Computed values

## AgAl2AsSe2 (No. 119)
DFT (PBEsol) results
Debye temperature ΘD from the average sound velocity: 258.2 K

## Au3AgSn3 (No. 8), -0.5% biaxial strain in the (100) plane
r2SCAN meta-GGA results
calculated band gap: 0.00 eV

## LaY2Sc3O9 (No. 8), on the lattice of LaY2Lu3O9
r2SCAN meta-GGA results
remark: doubtful
directionally averaged hole effective mass (harmonic mean): 3.701 m_e

## NaScS2 (No. 166), +3% uniaxial strain along [11-20], other dimensions held
DFT (PBEsol) results
ε(0): 16.6

## HfTaSi2C4 (No. 156)
r2SCAN-L results
density of states N(E) averaged over approximately EF ± 0.2 eV: 0.375 states/eV per atom

## Mg2TeCl2 (P-3m1)
rev-vdW-DF2 results
average volume per atom: 24.3 A^3/atom

## Co7Ga3 (No. 12)
MACE-MPA-0 (machine-learned potential) results
lowest zone-center optical phonon frequency (negative if imaginary): 85.11 cm^-1

## MnAl2TiO6 (No. 146)
r2SCAN meta-GGA results
remark: not the ground state
average volume per atom: 9.5 A^3/atom

## Bi3SbSeTe5 (No. 160), +3% biaxial strain in the (0001) plane
GFN1-xTB (tight binding) results
average volume per atom: 30.0 A^3/atom

## In6AlGaAs8 (Amm2)
B1WC results
calculated direct gap Eg,dir: 0.733 eV

## Li4IrO4 (No. 87)
DFT-LDA results
remark: not the ground state
largest local magnetic moment (spin contribution): 1.550 μ_B

## V4C2GaSn (No. 187)
MACE-MPA-0 (machine-learned potential) results
lowest zone-center optical phonon frequency (negative if imaginary): 69.07 cm^-1

## NbPt3 (No. 11), -2.4% biaxial strain in the (010) plane
DFT (PBEsol) results
average volume per atom: 15.0 A^3/atom
lab value: unstrained NbPt3 (P21/m): volume = 15.35 Å³/atom (diffraction)

## InNbP2O8 (No. 12), at 3 GPa
HSE06+BSE results
median ħω of optical transitions: 5.971 eV

## Hf2TaSi2 (No. 127)
DFT (PBEsol) results
density of states N(E) averaged over approximately EF ± 0.2 eV: 0.377 states/eV per atom

## MnWSe4 (No. 13)
DFT (PBEsol) results
mass per unit volume: 8.353 g/cc
⟨dNN⟩: 2.396 Å
lattice constant a: 5.421 Å
b lattice parameter: 6.919 Å
unit-cell parameter c: 5.880 Å
conventional-cell β: 90.76 deg